Computed values

hexagonal GaTe (P6₃/mmc), isolated sheet, 2 layers by PBE+D3 => electron affinity (EA) 4.07 eV
w-AlN, (112̄0) facet, 4.7 Å film by revPBE => electron affinity (EA) 3.09 eV; vs observed: AlN (P63mc): electron affinity 1.9 eV
Bi3SbSe6, neutral Se vacancy (site 2 of 6) in a sheet, 20-atom cell by PBE+D4 (remark: doubtful) => electron affinity (EA) 4.81 eV
Ba2 O4 Sn1 (I4/mmm), (001) facet, 13.4 Å film by WC => electron affinity (EA) 0.93 eV
B1 N1 (P6̄m2), isolated sheet, 5 layers by LDA => electron affinity (EA) 1.94 eV; vs observed: B1 N1 (cubic, F-43m): electron affinity -0.3 eV
beta-Ga₂O₃, (100) facet, 6.0 Å film by PBEsol => electron affinity (EA) 4.86 eV; vs observed: electron affinity 4 eV (single crystal, (100) face, photoemission spectroscopy)
M'-YTaO₄ (P2/c), (010) facet, 5.4 Å film by PBEsol => electron affinity (EA) 3.01 eV
Cd1 Pb1 Se1 Te1 (P3m1), (112̄0) facet, 4.6 Å film by optB88-vdW => electron affinity (EA) 3.44 eV
GeSb2Te4, neutral Te vacancy (next to 3 Ge and 3 Sb) in a sheet, 28-atom cell by PBE0@PBE (remark: doubtful) => electron affinity (EA) 4.62 eV
orthorhombic NaBF₄, (001) facet, 6.9 Å film by PBE => electron affinity (EA) 1.39 eV
Cd2 I1 P1 (P3m1), (112̄0) facet, 4.3 Å film by revTPSS => electron affinity (EA) 3.19 eV
Ga2 In1 N3 (Imm2), (010) facet, 10.0 Å film by HSE06@PBE => electron affinity (EA) 4.89 eV
Ba1 F4 Sn1 (P4/nmm), isolated sheet, 2 layers by r²SCAN+D3(BJ) => electron affinity (EA) 2.12 eV
B2O3 (R-3c), sheet, 4 layers by LDA => electron affinity (EA) 2.96 eV
Hf1 O2, thin film exposing the (100) face, about 10 Å thick, with Se for the outermost O by PBE => electron affinity (EA) 4.72 eV
chalcopyrite CuInSe₂, (110) facet, 8.2 Å film by r2SCAN => electron affinity (EA) 4.26 eV; vs observed: CuInSe2 (chalcopyrite, I-42d): electron affinity 4.58 eV (300 K)
B3 AlAs, (110) facet, 22.3 Å film by HSE06@PBE => electron affinity (EA) 4.09 eV; vs observed: AlAs (zincblende, F-43m): electron affinity 3.5 eV (298 K)
PbSn3O4 (Amm2), sheet, 1 layer by LDA (remark: doubtful) => electron affinity (EA) 2.83 eV
Al1 B1 P2 (P3m1), (112̄0) facet, 10.5 Å film by PBEsol => electron affinity (EA) 4.16 eV
CdZnS2 (R3m), (11-20) surface, 5.9 Å film by PBE+D3(BJ) => electron affinity (EA) 3.83 eV
ordered Sn₀.₅Si₀.₅O₂ (Cmmm), (010) facet, 12.9 Å film by HSE06 => electron affinity (EA) 5.30 eV
ordered Sc₀.₅In₀.₅N (P4/mmm), (110) facet, 9.1 Å film by LDA => electron affinity (EA) 3.92 eV
ordered In₀.₃₇₅Ga₀.₆₂₅Se (Cm), isolated sheet, 2 layers by PBE0@PBE (remark: doubtful) => electron affinity (EA) 3.66 eV
Al1 Br2 N2 Nb1 (Pm), isolated sheet, 1 layer by vdW-DF-cx (remark: doubtful) => electron affinity (EA) 4.53 eV